Computed values

* YCsO₂ in P6₃/mmc: r2SCAN mean atomic volume 20.7 Å³ per atom
* Xe in Im-3m, at 4.5 GPa: r2SCAN+D3(BJ) calculated direct gap E_g,dir 7.357 eV [experiment: Xe (Fm-3m) at ambient pressure: band gap 9.28 eV (experimental value quoted from Haensel et al.)]